Sr₂GaNbO₆ in I4/m, Nb antisite on the Ga site, at the chemical potential limit most favorable to the defect by r2SCAN with HSE06 band edges (remark: further charges may be stable) -> energy of formation for net charge +2 with the electron chemical potential at the VBM -6.75 eV, energy of formation for net charge +1 with the electron chemical potential at the VBM -2.76 eV, energy of formation for net charge 0 with the electron chemical potential at the VBM 1.34 eV, energy of formation for net charge -1 with the electron chemical potential at the VBM 5.59 eV
CaAgAsO₄ in Cmcm by GW (G₀W₀@r2SCAN) -> calculated min. direct gap 5.10 eV, calculated electronic band gap Eg with SOC included 4.09 eV, calculated Eg^dir (with SOC) 4.98 eV
Y₄TiO₄Se₄ in C2/m by r2SCAN + spin-orbit coupling (remark: The undoped crystal's own electrons and holes change the coefficient by 10 μV/K or more up to 10¹⁸ per cm³ at 600 K and up to 10²⁰ at 900 K, and the second set's often at heavier doping and lower temperature too. Those values, of which some even have their sign reversed, hang on the gap, and on giving electrons and holes the same relaxation time. r2SCAN usually makes a gap too narrow. HSE06 gives these bands a gap of 1.18 eV) -> Seebeck coefficient along the maximum-conductivity direction at zero doping and T = 300 K -237 μV/K, 300 K undoped thermopower along the axis of second-highest σ 383 μV/K
BaCoIrAs₂ in I4̄m2 by DFT (r2SCAN) -> Vzz(Co) 0.34 ×10²¹ V/m², asymmetry parameter of the electric field gradient at Co 0.17
Ti₃NbIr₂ in Cmmm by DFT (r2SCAN) -> Vzz(Ir) 14.0 ×10²¹ V/m², asymmetry parameter of the electric field gradient at Ir 0.06
NaLiIrCl₆ in P3̄1c by DFT (r2SCAN) -> magnetic ordering (Curie) temperature 56 K, magnetic transition temperature from mean-field theory (MFT) 74 K, Weiss temperature 74 K, energy span of the magnon dispersion 55 meV, spin wave stiffness D 223 meV Å², A_exch 0.44 pJ/m
Rb₆PaO₆ in R3̄ by DFT (r2SCAN) -> magnetic ordering (Curie) temperature 37 K, spin wave stiffness D 288 meV Å², A_exch 0.40 pJ/m
FePt₁₂In₃ in P4/mmm by r2SCAN + spin-orbit coupling -> orbital moment of Fe for c-axis magnetisation 0.066 Bohr magnetons, orbital contribution to the Fe magnetic moment with spins oriented along the a axis 0.062 Bohr magnetons
HfCo5Al4 in P4/mmm by r2SCAN + spin-orbit coupling -> magnetocrystalline anisotropy coefficient 0.094 MJ/m³, MCA energy 0.015 meV per magnetic atom
strontium pyrovanadate (Sr₂V₂O₇) in C2/m, absolute temperature 300 K by DFT (r2SCAN) -> 50% quantile of the κL-weighted phonon frequency distribution 58 1/cm
Sc₂Fe₃Si in Amm2 by r2SCAN + spin-orbit coupling -> magnetocrystalline anisotropy coefficient 0.43 MJ/m³, MCA energy 0.078 meV per magnetic atom, μ₀H_a 1.5 T, hardness parameter κ 1.05, upper limit of the energy product 96 kJ/m³
VZn₂ in Cmcm by r2SCAN + spin-orbit coupling -> m_orb(V) for M ∥ [0.19 1 0] -0.021 Bohr magnetons
Ag₂HgSiTeS₃ in Cm by r2SCAN+rVV10 -> asymmetry parameter of the electric field gradient at Si 0.06
CaSc₃Fe in Pm3̄m by DFT (r2SCAN) -> energy span of the magnon dispersion 334 meV
RbCuZrSe₃ in Cmcm, geometry from r2SCAN plus rVV10 nonlocal correlation by G₀W₀@PBE -> calculated energy band gap 1.17 eV; vs observed: band gap = 0.95 eV (diffuse reflectance)
CuAuZn2 in I-4m2, 197Au Mössbauer spectrum by DFT (r2SCAN) -> Au quadrupole splitting -1.50 mm/s, Vzz(Au) -14.1 ×10²¹ V/m², asymmetry parameter of the electric field gradient at Au 0.00
ScAuIn₂ in P4/mmm, Mössbauer signal from 197Au nuclei by DFT (r2SCAN) -> Au quadrupole splitting 0.62 mm/s, Vzz(Au) 5.88 ×10²¹ V/m², asymmetry parameter of the electric field gradient at Au 0.00
Fe₂PdO₅ in C2/c by DFT (r2SCAN) -> antiferromagnetic ordering temperature 412 K, minimum magnon velocity v_min 7.9 km/s
Eu/AlGaN₂(0001̄) metal-semiconductor junction by DFT (r2SCAN) -> interfacial energy σ -0.11 J/m^2
Ca₂CoIr in R3m by r2SCAN+rVV10 -> Vzz(Ir) 5.95 ×10²¹ V/m², asymmetry parameter of the electric field gradient at Ir 0.00
Ba2ZnFe2F14 in Pc by r2SCAN+U -> local magnetic moment on Zn -0.07 Bohr magnetons
Ag₂AuF₆ in C2/c, Mössbauer signal from 197Au nuclei by DFT (r2SCAN) -> Au quadrupole splitting -1.30 mm/s, Vzz(Au) -11.6 ×10²¹ V/m², asymmetry parameter of the electric field gradient at Au 0.58
Rb2HgI4 in P21/m by r2SCAN+rVV10 -> Vzz(Hg) 4.01 ×10²¹ V/m², asymmetry parameter of the electric field gradient at Hg 0.32, unsigned quadrupole coupling constant (QCC) of Hg 37.5 MHz, highest-frequency Hg NQR line 19.1 MHz
SrSn₃S₄ in Pm, interstitial H atom by hybrid DFT (HSE06) -> charge-state transition level (-1/+1) referenced to the VBM 0.55 eV, charge-state transition level (-1/+1) under the CBM 0.53 eV